Calculated properties

GaP in R-3m, -1.5% biaxial strain in the (0001) plane by r2SCAN meta-GGA => V/N 20 A^3/atom; vs expt.: unstrained GaP (F-43m): volume 20.24 Å³/atom (diffraction)
O<sub>4</sub>SiTi in I-4, tetragonal by rigid-ion Morse (force field) (remark: without LO-TO splitting) => highest Γ-point phonon frequency 1058 cm-1